First-principles data

## delafossite SmCuO2
HSE06 results
remark: 4f levels left out
theoretical minimum vertical gap between the valence and conduction bands: 3.89 eV

## GaSiSe [R-3m]
HSE06 results
theoretical minimum vertical gap between the valence and conduction bands: 1.66 eV
theoretical band gap with SOC: 1.64 eV

## BaCdPF [P4/nmm]
r²SCAN+rVV10 results
m*_e along the lightest axis: 0.21 m0
maximum directional electron effective mass: 1.43 m0
energy of the next band above the CBM at the same k-point, relative to the CBM: 0.57 eV
smallest splitting between the lowest and next conduction bands near the conduction band minimum: 0.55 eV
energy separation between the CBM and the opposite-spin conduction band edge: 0.00 eV
smallest principal effective mass of holes: 0.41 m0

## CaLa8Sc7O24 [P-1]
PBEsol results
volume: 13.3 A^3/atom

## YGeTe3 [C2/m]
r²SCAN+rVV10 results
formation energy from the elements: -0.76 eV per atom

## Ta2Ni3Ru3 [P-6m2], (0001) surface
r²SCAN results
specific surface energy: 2.55 J m-2

## CaNi2Ge2 [I4/mmm]
r²SCAN results
density: 6.15 g/cm³
energy relative to competing phases: -43 meV/atom
cohesive energy (E_coh): 4.39 eV per atom
density of states at the Fermi level: 0.59 per eV per atom

## Ca2InCl5 [Cmcm]
a hybrid's calculation of manganese's light (HSE06 ΔSCF on r²SCAN+U's structure, scaled to measurement) results
photon energy of Mn(II) emission: 1.946 eV

## bcc Cr, (110) slab, slab: large
r²SCAN results
F adsorption energy (r2SCAN): -1.843 eV

## InP, phosphorus vacancy (V_P)
the study of a defect in DD-RSH-CAM (with r²SCAN+rVV10's lattice and size correction) results
E_A − E_VBM of the defect (DD-RSH-CAM): 1.14 eV
ΔE between deepest V_anion level and nearest band edge (DD-RSH-CAM): 0.31 eV
E_C − E_D (DD-RSH-CAM): 0.31 eV

## SrAu2SnS4 [C2221]
G0W0 from r²SCAN (with r²SCAN's spin-orbit coupling added) results
theoretical minimum direct band gap (G0W0+SOC): 2.06 eV
theoretical G0W0+SOC direct–fundamental gap difference: 0.44 eV

## CsCl-type IrGa, (110) slab
PET-MAD, on structures that it relaxed and DFT didn't results
remark: on (110), nearest to Ir
MLIP energy of adjacent coadsorbed H2 fragments (MLIP-relaxed structures): -0.89 eV

## Mg2HgZn2Se5 [I-4m2]
r²SCAN+rVV10 results
volume: 25.1 A^3/atom

## CaPb7Ti8O24 [P4mm]
B3LYP results
theoretical E_g: 3.71 eV

## Pb2IBrF2 [P4/nmm]
optB86b-vdW results
volume: 24.4 A^3/atom

## VS2I2 [P-1]
HSE06 results
theoretical minimum vertical gap between the valence and conduction bands: 1.99 eV

## BiMg4Al3Cr4S16 [P2/m]
HSE06 results
net magnetic moment μ: 0.00 μB/atom

## Pt5ZnAl2 [Cmmm]
r²SCAN results
volume: 14.5 A^3/atom

## Ag2S3 [Fdd2]
r²SCAN results
hydrogenic donor binding energy: 142.3 meV
donor Bohr radius: 6.0 Å
ε_static (point-charge screening): 8.6

## Cu2PtGa [P4/mmm], (212) slab
r²SCAN results
electron work function: 4.68 eV

## Ba2ZnSb2 [Ibam]
the study of doping limits (r²SCAN, against HSE06's band edges) results
E_C − E_F at the n-type doping limit: 0.071 eV
p-type doping limit relative to the valence band maximum: -0.34 eV

## CaRu2B2C [I4/mmm]
r²SCAN results
formation energy from the elements: -0.16 eV per atom

## Pb7MgAl16Te32 [I422]
HSEsol results
remark: with spin-orbit coupling
energy relative to competing phases: 27 meV/atom

## SnTe5 [P-3m1], (11-23) slab
r²SCAN+rVV10 results
specific surface energy: 0.37 J m-2

## cementite-type Pd3P, (201) slab
r²SCAN results
specific surface energy: 1.26 J m-2

## TaGe [Cmcm], (112) slab
r²SCAN results
electron work function: 4.53 eV

## orthorhombic NdBO3
r²SCAN results
energy of the self-trapped hole level above the valence band maximum: 1.82 eV
stabilisation energy of the self-trapped hole relative to the delocalised hole: 0.596 eV

## Bi2MgTiO6 [R3]
r²SCAN+rVV10 results
formation energy from the elements: -2.32 eV per atom

## Gd2OSe2 [Pnma]
PBEsol ΔSCF, scaled to measurement results
est. first 4f-to-5d transition energy of Ce(III) in absorption: 2.75 eV

## Rb2Sc2B2TeO10 [P21/c]
G0W0 from r²SCAN (with r²SCAN's spin-orbit coupling added) results
theoretical minimum direct band gap (G0W0+SOC): 5.85 eV
theoretical G0W0+SOC direct–fundamental gap difference: 0.11 eV

## BaPt2SnSb [P21/m], (103) slab
r²SCAN results
specific surface energy: 0.72 J m-2

## LaGd2Ni9 [R-3m]
r²SCAN results
net transport spin polarization along the majority-spin direction: -11 %
ħω_p (minimum over directions): 2.48 eV
max. eigenvalue of the ω_p tensor: 2.51 eV
resistivity × mean free path (ρλ): 19.9 10⁻¹⁶ Ω m²
resistivity–mean free path product along the most favorable axis: 19.6 10⁻¹⁶ Ω m²
ρλ figure of merit along the least favorable axis: 20.1 10⁻¹⁶ Ω m²